Simulation summary

Crystal  Space group  System  measured  Functional  Remark  E$_{form}$ [eV atom⁻¹]
ErCo8Al3  No. 156  -  -  DFT (PBE)  -  -0.21
CdHgW2O8  P2  -  -  DFT (PBE)  doubtful: it includes the strain energy of another functional's geometry  -1.68
trigonal Hf$_{2}$Se$_{3}$Te  P$\bar{3}$m1, no. 164  ordered P$\bar{3}$m1 structure with 12% unlike-atom pairs  -  PBE+D3(BJ)  -  -1.20
cubic intermetallic Gd$_{6}$Pt$_{13}$Ga$_{4}$  Im$\bar{3}$m, no. 229  -  -  PBE+U  -  -1.04
hexagonal Al$_{2}$TeSe  P$\bar{6}$m2, no. 187  -  -  rev-vdW-DF2  -  -0.53
NbW  Pm-3m  -  -  MACE-MPA-0 (machine-learned potential)  -  -0.04
tetragonal HfSnS$_{4}$ (hafnium tin sulfide)  I4$_{1}$/a, no. 88  -  -  DFT (PBE)  -  -0.82
spinel CuNi$_{2}$S$_{4}$  -  -  -  SevenNet-0 (machine-learned potential)  -  -0.30
Ru2CoNiSi8  R3m  -  -  MACE-MPA-0 (machine-learned potential)  -  -0.36
tetragonal Zn$_{4}$CI$_{4}$  I4/mmm, no. 139  -  -  DFT (PBE)  doubtful: it includes the strain energy of another functional's geometry  0.36
LiIn  Pm-3m  -  -  DFT-LDA  -  -0.35
Cu3Zn3P4  P-43m  -  -  PET-OMat-S (machine-learned potential)  -  0.03
Cd3HgS4  Pm  -  -  PBE+D3(BJ)  -  -0.55
MnOsCoNi5  No. 25  -  -  DFT (PBEsol)  -  0.05
orthorhombic intermetallic Au$_{3}$In  Cmmm, no. 65  -  -  DFT (PBEsol)  -  0.05
Pt2Al3  P-3m1  -  formation enthalpy = -475 kJ/mol, or -0.9846 eV/atom (quoted from the de Boer and Pretorius compilations)  DFT (PBE)  -  -0.99
Nb2S3Se  Pm  -  -  PET-MAD-S 1.6 (machine-learned potential)  doubtful: it includes the strain energy of another functional's geometry  -1.15
hexagonal intermetallic Mn$_{2}$Pt$_{3}$Ni$_{3}$  P6$_{3}$/mmc, no. 194  -  -  DFT (PBE)  -  -0.21
trigonal HfZrTiN$_{3}$ (hafnium zirconium titanium nitride)  P3m1, no. 156  -  -  DFT-LDA  doubtful: it includes the strain energy of another functional's geometry  -2.13
monoclinic Sr$_{3}$Fe$_{2}$MoO$_{9}$ (strontium iron molybdenum oxide)  C2/m, no. 12  -  -  PBE+U  -  -2.54
trigonal Hg$_{3}$Zn$_{5}$S$_{8}$ (mercury zinc sulfide)  P3m1, no. 156  -  -  MACE-MPA-0 (machine-learned potential)  -  -0.53
orthorhombic Ga$_{3}$AlB$_{2}$N$_{6}$  Amm2, no. 38  -  -  rev-vdW-DF2  -  -0.49
rhombohedral K$_{4}$ZnAs$_{2}$ (potassium zinc arsenide)  R$\bar{3}$m, no. 166  -  -  LAK  doubtful: it includes the strain energy of another functional's geometry  -0.58
monoclinic SnSiO$_{4}$  C2, no. 5  -  -  DFT (PBEsol)  -  -2.10